LDA gives the point defect V_O^0 in a sheet of aluminum chloride oxide (AlOCl) (calculated in a cell of 24 atoms) an electron affinity of 4.34 eV.

HSE03 predicts that a (10-10)-oriented Zr2TiAl3 surface (P6_3/mmc, no. 194) (slab thickness = 4.7 Å) (remark: doubtful: it includes the strain energy of another functional's geometry) has a surface energy of 1.71 J/m².

PBEsol gives a neutral Pt-on-Ir antisite (4-fold site) in Sr2Ir3PtGa4 (P-4m2) (30-atom cell) a density of states within about 0.4 eV of the Fermi level of 0.397 states/eV per atom.

PBEsol predicts that the point defect Ge_Ga in ordered In0.25Ga0.5Al0.25As (I-42m, no. 121) (1 out of 10) has a substitution energy of 1.22 eV.

r2SCAN gives CePd2Al3In5 (Cm) a formation energy of -0.44 eV per atom.

HISS+SOC predicts that an ultrathin sheet of ordered W0.4Mo0.6S2 (Cm, no. 8) (2 layers thick) has a calculated smallest direct gap of 2.053 eV. In experiments on W0.4Mo0.6S2 (alloy, P63/mmc), the optical gap is 1.83 eV (film, 5.2 nm, A exciton peak in optical transmission).

PBEsol+D3(BJ) predicts that Sn3S4Se2 (C2/m, no. 12) (remark: doubtful: it includes the strain energy of another functional's geometry) has a formation energy of -0.51 eV per atom.

r2SCAN gives Fr2NiF4 (I4/mmm, no. 139) (remark: doubtful) a mean electron effective mass of 6.57 electron masses.